1. Na3BeF5 [I4/mcm, #140]: r²SCAN volume 11.0 Å³ per atom
2. InS [Cmce]: r2SCAN+rVV10 volume 22.5 Å³ per atom; vs expt.: InS (Pnnm): volume 23.29 Å³/atom (diffraction)
3. BaAgCuGeTe4 [P3_1, #144]: r²SCAN volume 32.6 Å³ per atom
4. PoO2 [Pbca]: r²SCAN volume 15.1 Å³ per atom; vs expt.: PoO2 (Fm-3m): volume 15.33 Å³/atom (diffraction)
5. Ca3Bi2Te6 [R-3m]: r2SCAN+rVV10 volume 33.5 Å³ per atom
6. Mn2GeO6 [P4_2/mnm, #136]: r2SCAN+U volume 9.3 Å³ per atom
7. IrOs2Te6 [Pbca, #61]: r²SCAN volume 22.4 Å³ per atom
8. CaCrP2O7 [P-1, #2]: r2SCAN+U volume 11.9 Å³ per atom; vs expt.: volume 11.85 Å³/atom (diffraction)
9. Zr4O5F [P-42m, #111]: r²SCAN volume 11.5 Å³ per atom
10. Nb2SnB [P6_3/mmc, #194]: GGA-PBEsol volume 16.1 Å³ per atom
11. L12 Cu3Zn: r²SCAN volume 11.9 Å³ per atom
12. ZrN2 [I4/mcm, #140]: r²SCAN volume 10.0 Å³ per atom
13. HgZn2 [Fd-3m, #227]: r2SCAN+rVV10 volume 16.9 Å³ per atom
14. Hf2Zr3Ga3 [P6_3/mcm, #193]: GGA-PBEsol volume 19.5 Å³ per atom
15. AgCuIn2S4 [R3m, #160]: r²SCAN volume 19.7 Å³ per atom
16. γ-Sb2O3: r²SCAN volume 17.4 Å³ per atom; vs expt.: Sb2O3 (Fd-3m): volume 17.10 Å³/atom (diffraction)